Calculated properties

cotunnite-type SnCl2 [Pnma] (+4.5% biaxial strain in the (100) plane, other dimensions held) was studied in HSE06@PBE, where its calculated band gap equals 3.9 eV. When unstrained SnCl2 (Pnma) is measured, the band gap is 3.9 eV (300 K, diffuse reflectance).

Within revPBE, CuSe [P42/mmc] is found to have a calculated band gap of 0.0 eV.